Computed values

| Compound | Symmetry | System | Theory | Remark | Result | experiment |
|---|---|---|---|---|---|---|
| Mn2PdZn | P4/mmm | - | DFT-PBE | - | N(E) within ~0.4 eV of E_F 0.801 states/eV per atom; largest on-site spin moment 3.665 Bohr magnetons | - |
| PtPdGeSi | P2₁, no. 4 | - | DFT-PBE | - | mass density 9.954 g/cm^3; mean nearest-neighbour (NN) spacing 2.470 Å; a 4.909 Å; cell length b 4.632 Å; cell length c 5.999 Å; lattice angle β of the conventional cell 100.4 deg | - |
| Ti₂W₂NiCu₃ | I4mm, no. 107 | - | LDA (VWN) | - | N(E) within ~0.2 eV of E_F 1.048 states/eV per atom | - |
| WMoTe4 | P-6m2 | - | PBE+D3(BJ) | - | K_0 48 GPa | - |
| AuCr₂GaO₄ | C2/m, no. 12 | - | DFT-PBEsol | not the ground state; without LO-TO splitting | highest phonon wavenumber at q = 0 (without LO–TO splitting) 570 cm⁻¹ | - |
| Rb₂HfF₆ | P3̄m1, no. 164 | - | DFT-PBE | - | a 6.219 Å; cell length c 4.937 Å; mass density 4.654 g/cm^3; mean nearest-neighbour (NN) spacing 2.226 Å | a = 6.14, c = 4.82 Å (hexagonal, powder, X-ray diffraction card) |
| As₅SbSe₂Te₇ | P3m1, no. 156 | - | DFT (LDA) | doubtful: it includes the strain energy of another functional's geometry | formation energy 0.0 eV per atom | - |
| InNbO₄ | P4̄m2, no. 115 | at 6 GPa | DFT-PBEsol | - | volumetric change -3.152 % | - |
| Al3InN4 | P-43m | - | DFT-PBE | - | mass density 4.416 g/cm^3; mean nearest-neighbour (NN) spacing 1.953 Å; a 4.558 Å; average N-site bond length (4 nearest neighbors) 1.978 Å | - |
| TiO₂ | Fd3̄m, no. 227 | [001] axis strained uniaxially by -2.4% | GW (G₀W₀@PBE) | - | calculated min. direct gap 5.330 eV | unstrained TiO2 (anatase, I41/amd): smallest direct gap = 3.98 eV (experiment quoted from earlier work) |
| Ge₂BiSb₃S₈ | Cm, no. 8 | - | DFT (LDA) | doubtful: it relaxed to a cell whose proportions differ from the given one's by over 8% | formation energy -0.3 eV per atom | - |
| MnP-type WP | Pnma, no. 62 | ε_biax = +1.5% in the (001) plane | DFT-PBE | - | a 5.842 Å; cell length b 3.319 Å; cell length c 6.179 Å; mass density 11.91 g/cm^3; mean nearest-neighbour (NN) spacing 2.482 Å; minimum distance from P to its nearest neighbors 2.482 Å | WP (MnP-type orthorhombic, Pnma): a = 5.722, b = 3.243, c = 6.211 Å (300 K, Pnma setting, powder X-ray diffraction, on the paper's own axes); unstrained WP (MnP-type, Pnma): density = 12.3 g/cm³ |
| Sr₂ZrRuO₆ | I4/m, no. 87 | - | DFT-PBE | - | a 5.705 Å; cell length c 8.166 Å; mass density 5.792 g/cm^3; mean nearest-neighbour (NN) spacing 2.138 Å; minimum distance from Sr to its nearest neighbors 2.654 Å; largest Sr–ligand distance in the first coordination shell 3.105 Å | - |
| CaSc₂Si₂O₈ | P3̄c1, no. 165 | - | DFT-PBE | - | V/N 15 Å3/atom | - |
| Cs2PdI2F4 | C2/m | +1% uniaxial strain along [010] | DFT-PBE | - | largest Pd–ligand distance in the first coordination shell 1.984 Å; avg. transverse strain ε_T -0.257 % | - |
| BaAl4 | I4/mmm | at 2 GPa | DFT-PBEsol | without LO-TO splitting | highest phonon wavenumber at q = 0 (without LO–TO splitting) 358 cm⁻¹ | - |